{"formula": "Cd1 Mg1 O3 Zn1", "sg": "P3m1, No. 156", "case": "neutral Cd vacancy defect (site 1 of 2), 36-site supercell, all Δμ = 0 relative to the elemental phases", "xc": "DFT-PBEsol", "ΔEf [eV]": 5.1}
{"formula": "Si2 Ti1 Zr1", "sg": "Pmc21, No. 26", "xc": "DFT-PBE", "remark": "doubtful: it includes the strain energy of another functional's geometry", "ΔHf [eV per atom]": -0.8}
{"formula": "indium (In)", "sg": "Cmce, No. 64", "case": "(001) surface, slab thickness = 12.6 Å", "xc": "SCAN", "work function [eV]": 4.1, "measured": "In (tetragonal, I4/mmm): work function = 4.12 eV"}
{"formula": "Al3P2As", "sg": "Imm2", "case": "(010) surface, 11.8 Å film", "xc": "DFT-PBE", "conduction band minimum below the vacuum level [eV]": 4.4}
{"formula": "Ir6 Ru1", "sg": "C2/m, No. 12", "case": "(100) surface, slab thickness = 12.7 Å", "xc": "DFT-PBEsol", "near-Fermi-level density of states (DOS, window half-width ≈ 0.2 eV) [states/eV per atom]": 1.154}
{"formula": "greenockite (cadmium sulphide)", "xc": "DFT (LDA)", "cell volume per atom [Å³ per atom]": 24, "measured": "volume = 25.12 Å³/atom (diffraction)"}
{"formula": "cubic Laves phase Be2Cu", "case": "Pd on the Cu site, 25% Pd doping", "xc": "BLYP", "near-Fermi-level density of states (DOS, window half-width ≈ 0.4 eV) [states/eV per atom]": 0.187}
{"formula": "Ga2SeS", "sg": "P3m1", "case": "sheet, 2 layers", "xc": "PBE+D3(BJ)", "cleavage energy [J/m²]": 0.3}
{"formula": "epsilon-iron monosilicide", "sg": "P213, No. 198", "case": "(001) surface, slab thickness = 4.5 Å", "xc": "HSEsol", "remark": "doubtful", "theoretical lowest direct bandgap [eV]": 0.793, "measured": "bulk FeSi (cubic FeSi (B20), P213): smallest direct gap = 0.07 eV (single crystal, 7 K, spectroscopic ellipsometry)"}
{"formula": "Nb2S3Se", "sg": "P3m1", "case": "Ta substituting for Nb (site 4 of 4), 8.33% Ta", "xc": "GFN1-xTB (tight binding)", "near-Fermi-level density of states (DOS, window half-width ≈ 0.4 eV) [states/eV per atom]": 0.963}
{"formula": "CdI2-type magnesium iodide", "sg": "P-3m1, No. 164", "case": "free-standing 2D crystal, 2-layer", "xc": "r²SCAN+D3(BJ)", "electron band mass [m0]": 0.40}
{"formula": "Al4 Ga3 In1 N8", "sg": "P1, No. 1", "xc": "BLYP", "theoretical band gap [eV]": 2.5}
{"formula": "β-silicon nitride", "sg": "P63/m, No. 176", "case": "Sb on the Si site, substituted fraction x = 1/12", "xc": "MS2", "remark": "doubtful: it includes the strain energy of another functional's geometry", "substitutional energy [eV]": 6.8}
{"formula": "Ga4 Se1 Te3", "sg": "P3m1, No. 156", "case": "neutral Ga antisite on the Te site (site 1 of 3), biaxial ε∥ = +2.25% on (0001), 32 atoms/cell", "xc": "PBE+D3(BJ)", "average outward breathing displacement of the defect's nearest neighbours [Å]": 0.032, "largest host-atom relaxation distance [Å]": 0.075}
{"formula": "Na4SeS5", "sg": "Cm", "xc": "r²SCAN+rVV10", "remark": "doubtful", "direction-averaged hole mass mh (harmonic mean) [m0]": 1.581}
{"formula": "S1 Se1 Sn1", "sg": "P63mc, No. 186", "case": "Sb on the Se site, with 25% antimony and +1.6% equibiaxial strain parallel to (0001) in the ordered crystal's frame", "xc": "PBE+D3(BJ)", "remark": "doubtful", "c [Å]": 11.60}
{"formula": "Al6 B1 Ga1 P8", "sg": "P-42m, No. 111", "case": "neutral Al vacancy defect (site 2 of 3), supercell of 32 atoms", "xc": "DFT-PBE", "average outward breathing displacement of the defect's nearest neighbours [Å]": -0.149, "largest host-atom relaxation distance [Å]": 0.150}
{"formula": "Ge1 Pt2 Si1", "sg": "Pmc21, No. 26", "case": "Fe on the Pt site (next to 4 Ge, 4 Pt and 2 Si), substituted fraction x = 1/16", "xc": "DFT-PBEsol", "a [Å]": 3.627, "b [Å]": 6.017, "c [Å]": 5.609, "average nearest-neighbor distance at the 10-coordinate dopant site [Å]": 2.613, "atomic volume change ΔΩ/Ω0 [%]": -1.658}
{"formula": "Ga4 Se3 Te1", "sg": "P3m1, No. 156", "case": "Bi on the Te site, substituted fraction x = 1/4", "xc": "PBE+D3", "remark": "doubtful: the moment doesn't fit the electron count, so bands are partly filled on this k-mesh", "net μ_spin per cell [Bohr magnetons]": 0.556, "maximum atom-resolved spin moment [Bohr magnetons]": 0.242}
{"formula": "Ge1 Ni1 Pd1 Si1", "sg": "P21/m, No. 11", "xc": "DFT-PBEsol", "remark": "without LO-TO splitting", "ω_max(Γ) [1/cm]": 363}
{"formula": "B6 C3 S2 Se1", "case": "free-standing 2D crystal", "xc": "DFT-PBEsol", "average distance from each atom to its closest neighbor [Å]": 1.711, "vertical distance between the top and bottom atoms [Å]": 2.869, "a [Å]": 4.979, "mean Se–neighbor distance (3 nearest neighbors) [Å]": 2.032, "mean S–neighbor distance (3 nearest neighbors) [Å]": 1.867}
{"formula": "B2 Co1 Fe3", "sg": "Fmm2, No. 42", "case": "(110) surface, slab thickness = 8.8 Å", "xc": "DFT (LDA)", "average distance from each atom to its closest neighbor [Å]": 2.033, "slab thickness d between the centres of the outermost atoms [Å]": 8.021, "closest atom–atom distance [Å]": 1.927}
{"formula": "Mo1 O4 W1", "sg": "Cm, No. 8", "xc": "HSEsol", "theoretical lowest direct bandgap [eV]": 2.171}
{"formula": "hexagonal-diamond germanium", "case": "(11-20) surface, H-terminated 16.2 Å slab", "xc": "DFT-PBE", "theoretical band gap [eV]": 0.5}